According to rev-vdW-DF2, a (100)-cut slab of InSb (indium(III) antimonide) (about 12 Å thick, with P for the outermost Sb) has a calculated energy gap of 0.0 eV. According to optB88-vdW, an ultrathin sheet of ordered W0.5Mo0.5SSe (Cm, #8) (2 layers) (remark: doubtful) has a VBM depth below vacuum of 4.5 eV. According to GGA-PBE, Ti substituting for Hf in a sheet of HfSe2 (1 in 12) has a calculated max. energy gap near EF of 0.315 eV and a calculated energy gap between occupied and unoccupied states of 0.315 eV. According to GGA-PBE, Bi2In2Ni3 (C2/m, #12) has a cell parameter a of 12.57 Å, a unit cell dimension b of 4.244 Å, a lattice parameter c of 5.471 Å, a theoretical density of 9.839 g/cc, an avg. NN distance rNN of 2.705 Å and an interaxial angle β in the conventional cell of 107.7 degrees. According to PW91, the (001) surface of Pt2Mo-type VNi2 (Immm) (11.3 Å film) has a calculated energy gap of 0.0 eV. Experiment gives Ga0.6Al0.4As (alloy, F-43m) a band gap of 1.92 eV (film, 296 K, band-edge photoluminescence peak energy, composition by AES). At the GGA-PBEsol level, Ge incorporated on the Ga sublattice (site 1 of 3) in ordered Ga0.6Al0.4As (Cm, #8) (1 in 9) shows a calculated max. energy gap near EF of 0.338 eV and a calculated energy gap between occupied and unoccupied states of 0.000 eV. At the r²SCAN level, a neutral Hf-site vacancy (4-fold site) in Ge2Hf3 (P4/mbm, #127) (30-atom cell, Ge-rich) (remark: doubtful: it includes the strain energy of another functional's geometry) shows an energy of formation of 1.8 eV. According to PET-OMAD-S (machine-learned potential), the (11-20) face of ordered Zn0.5Hg0.5Se0.5Te0.5 (R3m, #160) (6.6 Å film) has a surface energy per unit area of 0.2 J/m2. According to MS2, ScZrRu3Ni3 (P-4m2) (remark: doubtful: it includes the strain energy of another functional's geometry) has a ΔEf of -0.2 eV atom⁻¹. According to GGA-PBEsol, the (11-20) surface of Hf2Zr2CN3 (P-3m1) (7.9 Å film) has a surface energy per unit area of 3.0 J/m2. At the rev-vdW-DF2 level, the (110) face of AgS3Ta (Cmcm, #63) (6.6 Å film) shows a VBM depth below vacuum of 5.5 eV. At the GGA-PBE level, the (11-20) surface of NbSbF (R3m) (6.1 Å film) shows a surface energy per unit area of 0.2 J/m2. According to AM05, BaO3Re (Pm-3m, #221) has a density of states within about 0.4 eV of the Fermi energy of 0.541 states/eV per atom. At the PBE+D3 level, ordered LuGa0.5Al0.5O3 (C2/m, #12) shows a directionally averaged hole effective mass (harmonic mean) of 2.444 m0. According to GGA-PBE, ordered Ga0.5Al0.5Sb0.25As0.75 (Fmm2, #42) has an average volume per atom of 25 Å^3/atom. According to PET-MAD-S 1.6 (machine-learned potential), a neutral S-site vacancy in a sheet of HfSTe (36-atom cell, from the pure elements) has an energy of formation of 4.0 eV. At the PW91 level, the (100) surface of LuNi2B2C (I4/mmm) (6.9 Å film) shows a density of states within about 0.2 eV of the Fermi energy of 0.504 states/eV per atom. At the rev-vdW-DF2 level, Co incorporated on the Mn sublattice in H2MnO2 (C2/m, #12) (1 in 6) shows a total magnetization of the cell of 2 μB and a maximum local spin moment of 4.461 μB. According to GGA-PBEsol, the (11-20) surface of CoPtNi (P3m1) (5.2 Å film) has a net spin moment of 1.0 μB/atom. In the lab, WS2 (R3m) shows a volume of 17.74 Å³/atom (diffraction). At the rev-vdW-DF2 level, 3R-WS2 (R3m) shows an average volume per atom of 18 Å^3/atom. According to GGA-PBE, Mg3NZn (R-3m, #166) (remark: doubtful) has a density of states within about 0.4 eV of the Fermi energy of 0.294 states/eV per atom. According to r2SCAN+D3(BJ), AlAs3GaIn (P3m1, #156) has a calculated energy gap of 0.4 eV. At the MACE-MPA-0 (machine-learned potential) level, Ta incorporated on the Nb sublattice in Nb2C (niobium subcarbide) (P-3m1, #164) (1 in 18) shows an energy of substitution of -0.2 eV. According to GGA-PBEsol, the (11-20) surface of MgCdS2 (P3m1) (8.1 Å film) has a surface energy per unit area of 0.5 J/m2. At the GGA-PBEsol level, Sb incorporated on the Te sublattice (site 5 of 6) in Hg2Te3Zn (P1, #1) (1 in 12) shows an energy of substitution of 0.9 eV. According to r²SCAN, the (101) face of β-cuprous mercuric iodide (5.4 Å film) has a CBM depth below vacuum of 3.9 eV. According to RPBE, Al incorporated on the Si sublattice (site 1 of 2) in Si4TaTi3 (Pmmm, #47) (1 in 16) has a density of states within about 0.4 eV of the Fermi energy of 0.575 states/eV per atom. At the LDA level, Cr3Si-type triniobium aluminide shows a density of states within about 0.4 eV of the Fermi energy of 1.313 states/eV per atom. According to GGA-PBE, CNb2S MAX phase has a density of states within about 0.4 eV of the Fermi energy of 0.434 states/eV per atom. According to GGA-PBE, the (100) face of CoGePdSi (P21, #4) (14.1 Å film) has a work function of 4.5 eV. At the GGA-PBEsol level, the (100) surface of MnP-type PtGe (Pnma) (11.5 Å film) shows a surface energy per unit area of 1.5 J/m2. Measurements on CdP2 (Pna21) find a volume of 23.07 Å³/atom (diffraction). At the LDA level, CdP2 (cadmium diphosphide) (I4122, #98) shows an average volume per atom of 21 Å^3/atom.